DFT results

[r²SCANh] Li4SrAs2 (space group R-3m, no. 166), on the lattice of Li4SrP2: calculated band gap = 1.59 eV
[DFT-PBEsol] Nb2CSi (space group Pmn2_1, no. 31): elastic Debye temperature = 525.9 K
[N12] BaCaBeSb2 (space group Cmc2_1, no. 36) (remark: without LO-TO splitting): highest zone-center phonon = 377 cm⁻¹
[GW (G0W0@r²SCAN)] ordered AlP0.5Sb0.5 (space group R3m, no. 160), at 1 GPa: calculated smallest direct gap = 1.385 eV
[DFT-HSE06] CuAlSnTe4 (space group I-4, no. 82): calculated smallest direct gap = 1.301 eV
[DFT-r2SCAN] SrMg2H6 (space group P4/mmm, no. 123), at 4 GPa: lattice constant a = 3.669 Å, lattice constant c = 7.831 Å, density = 2.241 g/cm³, mean distance to the nearest neighbour = 1.944 Å, shortest distance from Sr to its first shell of neighbours = 2.489 Å, longest distance from Sr to its first shell of neighbours = 2.594 Å
[PET-OMAD-S (machine-learned potential)] CdHg3Se2Te2 (space group Cmm2): formation energy = -0.23 eV per atom
[DFT-HSE06] CaAgGaSe2S (space group P1, no. 1): density = 4.569 g/cm³, mean distance to the nearest neighbour = 2.463 Å, lattice constant a = 6.672 Å, lattice constant b = 7.429 Å, lattice constant c = 7.794 Å, mean distance from the Ca site to its 4 nearest neighbours = 2.838 Å
[r²SCAN+D3(BJ)] BiSbAlS4Cl (space group Cm): formation energy = -0.85 eV per atom
[DFT-r2SCAN] CdZn2STeSe (space group C2, no. 5): lowest optical phonon at the zone centre (negative if imaginary) = 49.50 cm⁻¹, mean electronic relative permittivity = 6.678, long-wavelength refractive index (mean over directions) = 2.584
[DFT-r2SCAN] IrAlO4 (space group Cmmm, no. 65): volume = 9.8 Å³ per atom
[PET-OMAD-S (machine-learned potential)] La3Ga (space group I4/mmm, no. 139) (remark: without LO-TO splitting): highest zone-center phonon = 102 cm⁻¹
[DFT-r2SCAN] PbTe (space group P42/mnm), on the lattice of HgTe: calculated band gap = 0.00 eV; vs measured: unstrained PbTe (cubic, Fm-3m): band gap 0.31 eV (298 K)
[DFT-r2SCAN] trigonal barium disilicide: volume = 25.5 Å³ per atom; vs measured: volume 25.20 Å³/atom (diffraction)
[DFT-PBEsol] Mg4AuCu (space group I422, no. 97): density of states within about 0.2 eV of the Fermi level = 0.361 states/eV per atom, Drude plasma energy (mean over directions) = 6.932 eV, Drude plasma energy (in the basal plane) = 7.108 eV, Drude plasma energy (along c) = 6.565 eV, resistivity times mean free path, ρλ (mean over directions) = 10.56 10⁻¹⁶ Ω m², resistivity times mean free path, ρλ (in the basal plane) = 10.18 10⁻¹⁶ Ω m²
[PET-OMat-S (machine-learned potential)] RbNa2TaSe4 (space group I-42m, no. 121), at 4 GPa: volume = 27.9 Å³ per atom
[DFT-r2SCAN] InBiO2 (space group P63/mmc), -2.4% biaxial strain in the (11-20) plane: lowest optical phonon at the zone centre (negative if imaginary) = 30.51 cm⁻¹
[r²SCAN+rVV10] FeRh2In (space group P4/mmm, no. 123), -3% uniaxial strain along [100]: density of states within about 0.2 eV of the Fermi level = 0.438 states/eV per atom, mean Fermi velocity = 4.260 10⁵ m/s, spin polarisation near the Fermi level = -29.40 %, largest spin moment on one atom = 3.461 μB, uniaxial stress, positive in tension = -3.409 GPa
[DFT-r2SCAN] mercury(II) molybdate (HgMoO4) (space group C2/c, no. 15), +1.6% uniaxial strain along [100]: lattice constant b = 6.049 Å, lattice constant c = 5.123 Å, density = 7.267 g/cm³, mean distance to the nearest neighbour = 1.850 Å, shortest distance from O to its first shell of neighbours = 1.723 Å, longest distance from O to its first shell of neighbours = 2.406 Å; vs measured: HgMoO4 (C2/c): a = 11.282, b = 6.055, c = 5.154 Å (structure determination, on the paper's own axes)
[DFT-PBEsol] Sc4As3S (space group Cmmm, no. 65), -2% biaxial strain in the (001) plane (remark: without LO-TO splitting): highest zone-center phonon = 314 cm⁻¹
[DFT-PBEsol] ZrMo5Ge2 (space group P-4m2, no. 115): density of states within about 0.2 eV of the Fermi level = 0.474 states/eV per atom, shear modulus (Hill average) = 116.5 GPa, Young's modulus (Hill average) = 298.4 GPa, elastic constant C11 = 428.6 GPa, elastic constant C12 = 130.1 GPa, elastic constant C13 = 134.5 GPa
[DFT-PBEsol] NaLi3ZrSe4 (space group P-43m): elastic constant C44 = 3.84 GPa, Poisson's ratio (Hill average) = 0.353, longitudinal speed of sound in a polycrystal = 3.079 km/s, transverse speed of sound in a polycrystal = 1.466 km/s, elastic Debye temperature = 163.3 K
[DFT-PBEsol] ordered Sc0.8Ga0.2N (space group R-3m, no. 166): bulk modulus = 215 GPa
[DFT-HSE06] CaC2-III (space group C2/m): calculated band gap = 3.59 eV
[DFT-r2SCAN] Mg3MoP4 (space group Pmn2_1, no. 31), +1% uniaxial strain along [100], other dimensions held: energy relative to the unstrained cell = 0.609 meV/atom, uniaxial stress, positive in tension = 0.836 GPa
[DFT-PBEsol] ordered InTe0.25S0.75 (space group Pm, no. 6) (remark: doubtful): static dielectric constant = 23.8
[DFT-HSE06] Al2SSe2 (space group Cm, no. 8): calculated smallest direct gap = 2.276 eV
[DFT-r2SCAN] wurtzite beryllium oxide, +2% biaxial strain in the (10-10) plane: lowest optical phonon at the zone centre (negative if imaginary) = 331.8 cm⁻¹, mean electronic relative permittivity = 2.957, long-wavelength refractive index (mean over directions) = 1.720; vs measured: unstrained BeO (wurtzite, P63mc): electronic permittivity 2.95, refractive index 1.73 (at 589 nm, 293 K)
[DFT (LDA)] Mg2ZnS2Te (space group Cmc2_1, no. 36): volume = 24.1 Å³ per atom
[DFT-HSE06] ordered AgBa0.5Sr0.5Sb (space group P-4m2, no. 115): calculated smallest direct gap = 1.161 eV, hole mass (harmonic mean over directions) = 0.358 m_e
[r²SCAN+rVV10] Co4PtAl5 (space group P4/mmm, no. 123): density of states within about 0.2 eV of the Fermi level = 0.295 states/eV per atom
[DFT-HSE06] ordered AlP0.75As0.25 (space group I-42m, no. 121), +2.4% uniaxial strain along [001], other dimensions held: calculated band gap = 2.07 eV